{"compound": "BaGeCO", "space_group": "#160", "method": "r2SCAN meta-GGA", "remark": "doubtful: it includes the strain energy of another functional's geometry", "heat of formation [eV atom⁻¹]": 0.31}
{"compound": "CuAgB2C2", "space_group": "#164", "method": "rev-vdW-DF2", "electronic density of states near the Fermi level (within about 0.2 eV) [states/eV per atom]": 0.169}
{"compound": "potassium vanadium bismuth oxide (K3VBi2O9)", "space_group": "#123", "method": "PET-OMat-S (machine-learned potential)", "remark": "without LO-TO splitting", "top zone-centre optical mode [1/cm]": 619}
{"compound": "MgFBr", "space_group": "#194", "system": "+1.2% uniaxial strain along [1-100]", "method": "r2SCAN meta-GGA", "lattice constant a [angstrom]": 4.649, "cell length c [angstrom]": 7.444, "mass density [g cm⁻³]": 2.970, "average nearest-neighbor distance ⟨dNN⟩ [angstrom]": 2.128, "minimum first-shell distance around Mg [angstrom]": 1.861, "maximum first-shell bond length around magnesium [angstrom]": 1.861}
{"compound": "quartz-type gallium arsenate", "system": "+2% biaxial strain in the (0001) plane", "method": "SevenNet-l3i5 (machine-learned potential)", "atomic volume [Å³ per atom]": 15.0, "experiment": "unstrained GaAsO4 (P3121): volume 13.61 Å³/atom (173 K, diffraction)"}
{"compound": "sodium indium gold sulfide (Na6InAuS4)", "space_group": "#148", "method": "GGA-PBE", "remark": "doubtful: it includes the strain energy of another functional's geometry", "heat of formation [eV atom⁻¹]": -0.76}
{"compound": "rubidium auride", "space_group": "#221", "method": "r2SCAN meta-GGA", "computed smallest valence-to-conduction band gap at the same k-point [eV]": 1.878}
{"compound": "zinc-blende CdTe", "space_group": "F-43m", "system": "+2.4% biaxial strain in the (001) plane, other dimensions held", "method": "bond-order (force field)", "remark": "without LO-TO splitting", "top zone-centre optical mode [1/cm]": 174, "experiment": "unstrained CdTe (F-43m): highest zone-centre phonon 141 cm⁻¹ (Raman scattering)"}
{"compound": "β-silicon nitride", "system": "+1.2% biaxial strain in the (0001) plane", "method": "SevenNet-l3i5 (machine-learned potential)", "ΔE vs. the undeformed cell [meV atom⁻¹]": 4.902, "⟨σ∥⟩ (tension positive) [GPa]": 6.086}
{"compound": "Cd3Ga2SnO8", "space_group": "Cm", "method": "PBE+D3(BJ)", "remark": "doubtful", "mh* (harmonic average over directions) [m_0]": 3.299}
{"compound": "wurtzite InN", "space_group": "P63mc", "system": "-2% biaxial strain in the (10-10) plane", "method": "PET-OMat-S (machine-learned potential)", "remark": "without LO-TO splitting", "top zone-centre optical mode [1/cm]": 556, "experiment": "InN (F-43m): highest zone-centre phonon 457 cm⁻¹ (film, Raman scattering)"}
{"compound": "NbSi6C5Ge2", "space_group": "R3m", "method": "GGA-PBE", "remark": "doubtful: it includes the strain energy of another functional's geometry", "heat of formation [eV atom⁻¹]": 0.14}
{"compound": "theta-alumina", "system": "-4.5% biaxial strain in the (001) plane", "method": "SevenNet-l3i5 (machine-learned potential)", "atomic volume [Å³ per atom]": 9.1, "experiment": "unstrained Al2O3 (C2/m): volume 9.37 Å³/atom (diffraction)"}
{"compound": "CaCo2SnO6", "space_group": "R32", "method": "PBE+U", "computed smallest valence-to-conduction band gap at the same k-point [eV]": 1.264}
{"compound": "AuAlAsCl", "space_group": "R3m", "method": "GGA-PBE", "lattice constant a [angstrom]": 4.091, "cell length c [angstrom]": 21.47, "mass density [g cm⁻³]": 5.352, "average nearest-neighbor distance ⟨dNN⟩ [angstrom]": 2.324}
{"compound": "H-lanthanum borate", "space_group": "#11", "system": "+2% uniaxial strain along [001], other dimensions held", "method": "HSE06 hybrid DFT", "computed bandgap energy [eV]": 6.16}
{"compound": "GdRhIn4 intermetallic", "space_group": "#51", "method": "PBE+U", "total magnetic moment per atom [μB/atom]": 0.00}
{"compound": "tin silicide (SnSi5)", "space_group": "#156", "system": "+1.2% biaxial strain in the (0001) plane", "method": "DFT-LDA", "atomic volume [Å³ per atom]": 22.0}
{"compound": "copper gallium oxide", "space_group": "#160", "system": "+0.75% uniaxial strain along [11-20]", "method": "r2SCAN meta-GGA", "electronic density of states near the Fermi level (within about 0.2 eV) [states/eV per atom]": 0.334}
{"compound": "Mg2ZnPAs", "space_group": "#156", "method": "PET-OMAD-S (machine-learned potential)", "B0 [GPa]": 65}
{"compound": "Cu2CoSn intermetallic", "space_group": "#225", "method": "GGA-PBEsol", "remark": "not the ground state", "total magnetic moment per atom [μB/atom]": 0.22}
{"compound": "Mg5S4Te", "space_group": "R3m", "method": "GGA-PBEsol", "mh* (harmonic average over directions) [m_0]": 0.434}
{"compound": "CaSnMoO6", "space_group": "P312", "method": "GGA-PBEsol", "remark": "doubtful", "mh* (harmonic average over directions) [m_0]": 4.164}
{"compound": "Co3Al5", "space_group": "Pm", "system": "-2% biaxial strain in the (001) plane", "method": "GGA-PBEsol", "atomic volume [Å³ per atom]": 12.3}